Simulation summary

| Formula | Symmetry | Case | Functional | Remark | Result | experiment |
|---|---|---|---|---|---|---|
| CoI2 | - | 2D slab, double layer, interlayer rotation 180°, I over a subsurface I site | DFT (LDA) | - | density of states within about 0.2 eV of the Fermi level 0.896 states/eV per atom; spin polarisation near the Fermi level 90.83 %; largest spin moment on one atom 0.847 μB | - |
| Ni2SnBi | P-6m2, #187 | superlattice with 3/3 periodicity | DFT (PBEsol) | - | density of states within about 0.4 eV of the Fermi level 0.551 states/eV per atom | - |
| zinc-blende SiGe | - | superlattice with 1/1 periodicity | DFT (PBEsol) | - | theoretical band gap 0.46 eV | Si0.5Ge0.5 (alloy, amorphous): optical gap = 1.43 eV (film, hydrogenated a-Si,Ge:H, about 50 at.% Ge, magnetron sputtered, Tauc plot) |
| Ru2SiP | Pmc21 | - | SevenNet-l3i5 (machine-learned potential) | - | shear modulus (Hill average) 62.18 GPa; Young's modulus (Hill average) 159.2 GPa; highest zone-centre vibration of the computed cell 402.2 cm⁻¹; Poisson's ratio (Hill average) 0.280; longitudinal speed of sound in a polycrystal 5.082 km/s; transverse speed of sound in a polycrystal 2.807 km/s | - |
| HfTi | P-3m1 | 2 + 2 superlattice | SCAN | - | density of states within about 0.4 eV of the Fermi level 0.990 states/eV per atom | - |
| SnSeTe | - | 2D slab | PET-OMat-S (machine-learned potential) | doubtful: it includes the strain energy of another functional's geometry | energy of formation -0.19 eV per atom | - |
| Bi2ScFeO6 | R3, #146 | superlattice with 1/1 periodicity | DFT (LDA) | - | energy of formation -1.96 eV per atom | - |
| ZrS2 | - | 2D slab | HSEsol | - | theoretical band gap 1.85 eV | - |
| ThAg2 | P6/mmm, #191 | - | AM05 | - | volume 22.0 Å³ per atom | volume = 22.65 Å³/atom (diffraction) |
| BiSbTe3 | - | 2D slab | PBEsol+D3(BJ) | doubtful: it includes the strain energy of another functional's geometry | energy of formation -0.01 eV per atom | - |
| TaSnSe4 | P2/m | - | PBE+D3(BJ) | - | volume 24.2 Å³ per atom | - |
| LiAsSe2 | Cm, #8 | - | MS2 | - | mean electron mass 0.09 electron masses | - |